First-principles data

| formula | symmetry | case | theory | remark | result | measured |
|---|---|---|---|---|---|---|
| RuBi₂ | Pnnm, No. 58 | constrained to the RuSb₂ lattice | r2SCAN | - | bulk modulus 176 GPa | - |
| rock-salt AgBr | Fm-3m | - | PET-OMAD-S (machine-learned potential) | - | volume 22.9 Å³ per atom | volume 24.04 Å³/atom (diffraction) |
| Zn₄SSe₂Te | Pmm2, No. 25 | [100] axis strained uniaxially by +2% | HSE03 | - | calculated smallest direct gap 1.908 eV | - |
| B27 FeB | - | spin polarization neglected | PBE | doubtful: it includes the strain energy of another functional's geometry | energy relative to the ferromagnetic start 117.7 meV per Fe atom | - |
| HfTi₂MoO₈ | Imm2, No. 44 | - | WC | - | density of states within about 0.4 eV of the Fermi level 0.280 states/eV per atom; spin polarisation near the Fermi level 74.72 %; largest spin moment on one atom 1.383 μB | - |
| MgCd₂ZnS₄ | R3m, No. 160 | - | PBEsol | without LO-TO splitting | highest zone-center phonon 373 cm⁻¹ | - |
| GaSe | - | two-dimensional (2D) nanosheet, -0.8% in-plane biaxial strain | PET-MAD-S 1.6 (machine-learned potential) | - | energy relative to the unstrained cell 1.229 meV/atom; mean in-plane stress, positive in tension -0.817 N/m | - |
| 2H-SnS2 | P-3m1 | +2.25% shear strain between [11-20] and [0001] | PBE+D3(BJ) | - | mean distance to the nearest neighbour 2.579 Å; shortest distance from S to its first shell of neighbours 2.579 Å; longest distance from S to its first shell of neighbours 2.588 Å | - |
| Ca₃CrO₄F | I4/mcm, No. 140 | - | r2SCAN | - | magnetic moment 0.00 μB per atom | - |
| Mg₂CdZnO₄ | P3m1, No. 156 | P3m1 ordering, 20% unlike pairs | MACE-MPA-0+D3(BJ) (machine-learned potential) | - | energy relative to the P3m1 order with 40% unlike pairs 4.745 meV/atom | - |
| Mg₂InGa₃O₈ | R3̄m, No. 166 | - | r2SCAN | - | electron effective mass 0.29 electron masses | - |
| Ba2CaWO6 | I4/m | +1.2% biaxial strain in the (110) plane | PBE | - | calculated smallest direct gap 2.815 eV | unstrained Ba2CaWO6 (I4/m): band gap 3.6 eV (powder, diffuse reflectance) |
| TiSi₄C₅ | R3m, No. 160 | - | SevenNet-l3i5 (machine-learned potential) | - | elastic constant C44 27.08 GPa; Poisson's ratio (Hill average) 0.335; longitudinal speed of sound in a polycrystal 8.880 km/s; transverse speed of sound in a polycrystal 4.420 km/s; elastic Debye temperature 663.7 K | - |
| AlIn₂GaAs₄ | P4̄2m, No. 111 | [001] axis strained uniaxially by +1.6% | SevenNet-l3i5 (machine-learned potential) | without LO-TO splitting | highest zone-center phonon 306 cm⁻¹ | - |
| SiC | P6̄m2, No. 187 | [11̄00] axis strained uniaxially by +1% | HSE06 | - | calculated smallest direct gap 2.690 eV | unstrained SiC (3C, F-43m): smallest direct gap 6.0 eV (298 K) |
| SnSiC2 | I-42d | - | PET-MAD-S 1.6 (machine-learned potential) | - | elastic constant C44 180.7 GPa; Poisson's ratio (Hill average) 0.201; Vickers hardness (empirical estimate) 19.95 GPa; longitudinal speed of sound in a polycrystal 8.034 km/s; transverse speed of sound in a polycrystal 4.914 km/s; elastic Debye temperature 687.7 K | - |
| CoNi | R3̄m, No. 166 | - | LDA | - | density of states within about 0.4 eV of the Fermi level 1.239 states/eV per atom; spin polarisation near the Fermi level -60.24 %; largest spin moment on one atom 1.599 μB | CoNi (alloy, Fm-3m): ordered moment 1.8 μB (for Co, neutron diffuse scattering) |
| SnWO5 | Pm | - | PBEsol | - | shortest distance from Sn to its first shell of neighbours 1.953 Å; longest distance from Sn to its first shell of neighbours 2.167 Å | - |
| Hf3NbS8 | Pm-3m | at 4.5 GPa | PBEsol | - | volume 18.4 Å³ per atom | - |
| Li2MnFeO4 | I-4m2 | +2% uniaxial strain along [110] | PBE | - | mean transverse strain -0.426 % | - |
| SiO₂ | P6₂22, No. 180 | - | LDA | doubtful: it includes the strain energy of another functional's geometry | formation energy -3.02 eV per atom | SiO2 (α-tridymite): formation enthalpy -909.06 kJ/mol (298 K) |
| TaWO₄ | Cmmm, No. 65 | - | LDA | - | density of states within about 0.2 eV of the Fermi level 0.513 states/eV per atom | - |
| Cu3Au-type Nb₃Si | - | - | PET-OMat-S (machine-learned potential) | without LO-TO splitting | highest zone-center phonon 272 cm⁻¹ | - |
| BiNbTe₄ | P2₁/m, No. 11 | pressurized to 2 GPa | PBE+D3(BJ) | - | volume 27.1 Å³ per atom | - |